Computed values

Ag₂S [P2₁/m] by DFT (PBEsol) => volume per atom 19 Å^3/atom [experimental value: Ag2S (P21/c): volume 18.95 Å³/atom (diffraction)]
ScLu₂YO₆ [R3], (112̄0)-plane biaxial strain: +0.5% by DFT (r2SCAN) => a-axis lattice constant 5.669 Å, lattice parameter c 15.54 Å, volumetric mass density 6.704 g/cm^3, mean nearest-neighbour distance 2.155 Å, smallest first-neighbour distance of yttrium 2.190 Å, longest center-to-vertex distance in the Y coordination polyhedron 2.425 Å
TaGdO₄ [P2/c] by DFT (PBE) => volume per atom 13 Å^3/atom [experimental value: volume 12.61 Å³/atom (diffraction)]
TaNbP2O10 [Pm] by hybrid DFT (HSE06) => calculated band gap Eg 3.5 eV